DFT results

- beta-K2SO4: HSE06 computed energy gap 7.37 eV
- rhombohedral ZnAl4As4Se [R3m, #160]: r2SCAN computed minimum direct energy gap 2.14 eV
- orthorhombic CoHPO3·H2O [Pca2_1, #29]: r2SCAN+U+rVV10 enthalpy of formation -1.48 eV per atom
- tetragonal Ir2HfIn [I4/mmm, #139], (112) surface: r2SCAN surface formation energy 1.73 J/m^2
- orthorhombic TaB [Cmcm, #63], (010) surface: r2SCAN surface formation energy 3.39 J/m^2
- Ta3Al2Si4 [Fddd]: r2SCAN bulk modulus B_0 179 GPa
- trigonal GaSiO3 [P-31m, #162]: AFQMC on cohesion (with the RPA's size correction) AFQMC atomization energy per atom 5.69 eV per atom, relative correlation contribution to the cohesive energy 34.3 %
- CuInSnSe4 [I-4]: HSE06 computed energy gap 1.26 eV [experiment: CuInSnSe4 (tetragonal): band gap = 0.71 eV]
- cubic Zr6Rh7Al16 [Fm-3m, #225]: PBEsol+DMFT at 600 K with a fixed double counting, paramagnetic band gap of the paramagnetic state from DMFT 0.0 eV, mass enhancement m*/m from DFT+DMFT 1.02, DMFT Sommerfeld coefficient C_el/T per formula unit 52.9 mJ/(mol K²), maximum root-mean-square z component of the instantaneous local moment in DMFT 1.14 μ_B, largest dynamically screened local magnetic moment along a single axis in the paramagnetic phase (DMFT) 0.00 μ_B
- MnCo2 [P-3m1]: r2SCAN+DMFT at 600 K with a fixed double counting share of the density of states projected onto magnetic ions at the poorer gap edge in dynamical mean-field theory (0 if there is no gap or a wide band sets it) 0.00 %
- orthorhombic Ba4ZnSi3 [Amm2, #38]: r2SCAN computed energy gap 0.00 eV
- tetragonal Fe5Ni7 [P4/mmm, #123]: r2SCAN (remark: not an altermagnet) current spin polarization P (maximized over direction) 0.00 %, maximum altermagnetic spin splitting 0.00 eV, avg. altermagnetic splitting ΔE_avg 0.000 eV
- trigonal Ba2H3I [P-3m1, #164]: r2SCAN+rVV10 bulk modulus B_0 31 GPa
- YS2 [P21/c]: r2SCANh (remark: the crystal is unstable) energy change ΔE on losing sulfur as a solid -0.13 eV per S atom
- orthorhombic Dy3Co2Si3 [Cmcm, #63]: r2SCAN volume per atom 18.1 Å^3/atom
- AlB2-type MgB2, (10-13) surface: r2SCAN surface formation energy 2.00 J/m^2
- triclinic Fe21O23 [P1, #1]: r2SCAN+U+rVV10 net spin moment 0.00 μB/atom
- hexagonal Sc2Ni12P7 [P-6, #174], compare: mixture: LDA against the same mixture LDA energy relative to the mixture of competing phases -41 meV per atom
- hexagonal Ba3Sb2P [P-62m, #189]: r2SCAN D_calc 4.75 g/cm^3, energy above the convex hull of competing phases 22 meV per atom, atomization energy per atom 3.66 eV per atom
- cubic Li2O [Fm-3m, #225]: r2SCAN+rVV10 computed energy gap 5.71 eV [experiment: band gap = 8.0 eV]
- CsCl-type NiAl, (110) surface, no spin: r2SCAN work function Φ 4.84 eV [experiment: work function = 4.81 eV (CsCl structure (B2), (110) face, photoemission low-energy cutoff)]
- orthorhombic Hf6TcFe5 [Immm, #71], (011) surface, no spin: r2SCAN surface formation energy 2.85 J/m^2
- monoclinic Ho2Ir2Be [C2/c, #15]: r2SCAN (remark: 4f moments left out) net spin moment 0.00 μB/atom
- monoclinic Tl2MoF5 [C2/c, #15]: the RPA on the spins' coupling (on r2SCAN+U's orbitals) E_AFM − E_FM (RPA) -8 meV per magnetic atom, J_RPA for the M–X–M superexchange path -3.8 meV